DFT results

compound; symmetry; method; remark; energy of formation [eV per atom]; measured
Ba2PdPtH8; C2/m; MS1; -; -0.55; -
Cs2BaCl4; I4/mmm; GGA-PBEsol; -; -2.22; -
Sr2LaBiO6; R-3; r²SCAN; -; -2.58; -
Mn2GeS4; I-42m; GGA-PBEsol; -; -0.47; -
Al3GaN2As2; Amm2; r²SCAN; -; -0.59; -
RhClI2; C2/m; DFT-LDA; doubtful: it includes the strain energy of another functional's geometry; -0.72; -
BeMg3S4; I-42m; GGA-PBEsol; -; -1.31; -
TaWRu4Rh2; P4/mmm; BEEF-vdW; -; -0.22; -
Rh2As2SeS; P2_1; HSE; -; -0.82; -
CsScTe2; R3m; GGA-PBEsol; -; -1.24; -
Lu4SnC2Bi; P-6m2; BEEF-vdW; -; -0.60; -
Si3C; P-3m1; HSE; -; 0.32; -
InB3As2Sb2; P-4m2; PET-MAD-S 1.6 (machine-learned potential); -; 0.19; -
Nb2Ta2CN3; P3m1; optPBE-vdW; doubtful: it includes the strain energy of another functional's geometry; -0.95; -
SrLiZn; P4/nmm; r²SCAN; -; -0.10; -
Hf2ZrTiSe8; P3m1; DFT-LDA; doubtful: it includes the strain energy of another functional's geometry; -1.26; -
Lu4NbV3Si4; I-42m; r²SCAN; doubtful; -0.66; -
LaAgSeS; P3m1; r²SCAN+SOC; -; -1.54; -
NbRh; P21/m; HSE; doubtful: it includes the strain energy of another functional's geometry; -0.57; -
Zr3NiAgCuAl3; P-6; PET-OMat-S (machine-learned potential); -; -0.45; -
ScZrZn; P4/nmm; GGA-PBEsol; -; -0.21; -
SrMgAsI; R-3m; rVV10; -; -1.36; -
CuCoS2; P21/m; r²SCAN; -; -0.42; -
Cd2Mg3ZnS6; P1; r²SCAN; -; -1.27; -
NbZrCu2; P4mm; r²SCAN+SOC; -; 0.02; -
AcLuO2Se; C2/m; GGA-PBEsol; -; -3.03; -
MgScCu2; Fm-3m; r²SCAN; -; -0.21; -
Cd4ZnS4Se; R3m; LAK; doubtful: it includes the strain energy of another functional's geometry; -0.93; -
Ta5Hg; P4/mmm; HSE; -; 0.17; -
rocksalt AlAs; Fm-3m; PET-MAD-S 1.6 (machine-learned potential); -; -0.26; AlAs (F-43m): formation enthalpy -120 kJ/mol (298 K, thermochemical tables)
Ti2Sn2PtS10; P-3m1; rev-vdW-DF2; doubtful: it includes the strain energy of another functional's geometry; -0.87; -
Ba3CoO6; C2/m; DFT-LDA; doubtful: it includes the strain energy of another functional's geometry; -2.31; -